tetragonal KAlF4 [#127] / DFT-PBEsol / E_form: -3.3 eV atom⁻¹
(11-20)-oriented trigonal SnCSi surface [#156], 7.3-Å-thick slab / DFT-PBEsol / ionization potential: 4.8 eV
(100)-oriented monoclinic ordered Hf0.5Ti0.5O2 surface [#12], 5.1-Å-thick slab / DFT-PBE / calculated minimum direct energy gap: 2.815 eV
ilmenite-type LiTaO3 / DFT (r2SCAN) / ⟨ε_∞⟩: 3.876 / polarization-averaged long-wavelength refractive index: 1.969 / Δn (n_e − n_o): -0.324; vs measured: LiTaO3 (R3c): electronic permittivity 4.53 (single crystal, along c, 300 K, infrared reflectivity fit), refractive index 2.176 (single crystal, n0), size of the birefringence 0.002 (stoichiometric, negative sign)
TiSSe, As atom occupying a S lattice site in a sheet, 1 out of 12 / PET-OMat-S (machine-learned potential) / substitutional energy: 1.9 eV
rhombohedral PbSnO2 [#160] / DFT-PBE / calculated minimum direct energy gap: 1.341 eV
MnZnCl4, two-dimensional structure / hybrid DFT (HSE06) / largest atomic spin magnetic moment: 4.502 μB
hexagonal HfWFe4 [#186] / PET-OMat-S (machine-learned potential) / E_form: -0.1 eV atom⁻¹
rhombohedral GeSi3C3Sn [#160], neutral H at an interstitial site, 32 atoms/cell / DFT-PBEsol / electronic density of states near the Fermi level (within about 0.4 eV): 0.114 states/eV per atom
(110)-oriented tetragonal ordered Hf0.5Ti0.5C surface [#123], 4.5-Å-thick slab / DFT-PBEsol (remark: doubtful) / electronic density of states near the Fermi level (within about 0.2 eV): 0.102 states/eV per atom
monoclinic Zr2GeSiO8 [#6] / hybrid DFT (HSE06) / calculated E_g: 4.1 eV
monoclinic Al12As9SbP2 [#6] / hybrid DFT (HSE06) / calculated E_g: 2.0 eV
ScInN2 [R-3m] / DFT-PBE / c13: 86.55 GPa / c33: 353.3 GPa / c44: 92.93 GPa
SnPbGe2 [Pmm2] / DFT-PBEsol / electronic density of states near the Fermi level (within about 0.4 eV): 0.217 states/eV per atom
(0001)-oriented hexagonal Pt2Si3 surface [#194], 18.0-Å-thick slab / DFT-PBEsol / electronic density of states near the Fermi level (within about 0.2 eV): 0.315 states/eV per atom
(001)-oriented tetragonal AlSc2N3 surface [#139], 19.6-Å-thick slab / r2SCAN+rVV10 (remark: doubtful: it includes the strain energy of another functional's geometry) / surface energy: 1.3 J/m²
rhombohedral RbLaS2 [#166], neutral La monovacancy, 28-atom cell, μ_i = μ_i(pure element) / BLYP (remark: doubtful: it includes the strain energy of another functional's geometry) / energy of formation: 9.7 eV
(11-20)-oriented trigonal YScAlN3 surface [#156], 8.0-Å-thick slab / DFT-PBEsol / surface energy: 2.3 J/m²
(001)-oriented rock salt CaSe surface, 11.8-Å-thick slab / DFT (r2SCAN) / ionization potential: 5.0 eV
orthorhombic Mg5Cd2Se7 [#71] / DFT (r2SCAN) / density ρ: 5.018 g cm⁻³ / mean NN distance: 2.749 Å / cell length a: 3.914 Å / lattice parameter b: 5.542 Å / cell length c: 27.43 Å / average bond length from Cd to its 6 closest atoms: 2.800 Å
(0001)-oriented hcp Au surface [#194], 4.8-Å-thick slab / DFT-PBEsol / mean NN distance: 2.865 Å / extent of the slab's atomic coordinates along the surface normal: 2.508 Å / minimum distance between any two atoms: 2.865 Å
tetrataenite (FeNi) / DFT-PBE / calculated E_g: 0.0 eV
rhombohedral NaLiN2O6 [#148], Cd atom occupying a Li lattice site, 1 out of 4 / SevenNet-l3i5 (machine-learned potential) / substitutional energy: 1.9 eV
monoclinic NbWS2Se2 [#6], two-dimensional structure, 1 ML / PBE+D3(BJ) / E_form: -0.8 eV atom⁻¹
triclinic HfWO4 [#2] / PET-OMAD-S (machine-learned potential) / shear modulus (VRH average): 100.2 GPa / Young's modulus (Voigt–Reuss–Hill average): 264.0 GPa / Poisson's ratio (Hill): 0.317 / longitudinal wave speed c_L in a polycrystal: 5.849 km s⁻¹ / polycrystalline transverse sound velocity: 3.027 km s⁻¹ / θ_D from elastic constants: 456.6 K
CdAlInTe4 [I-4] / PBEsol+D3(BJ) / E_form: -0.3 eV atom⁻¹
tetragonal RuCoNiCu [#119] / DFT (LDA) / calculated E_g: 0.0 eV
orthorhombic Au2SiP2 [#63] / PET-MAD-S 1.6 (machine-learned potential) / maximum zone-centre vibrational frequency of the computational cell: 540.8 cm-1
trigonal TiS2 [#164], two-dimensional structure, 3-layer slab / PBE+D3(BJ) / energy of cleavage: 0.6 J/m²
(11-20)-oriented rhombohedral Sn4GeSeTe4 surface [#160], 6.5-Å-thick slab / DFT-PBEsol / ionization potential: 4.5 eV
trigonal ordered HgS0.5Se0.5 [#156] / DFT-PBEsol / E_form: -0.2 eV atom⁻¹
Bi2Pd [I4/mmm] / RPBE / calculated E_g: 0.0 eV; vs measured: band gap 0 eV (a metal, no gap)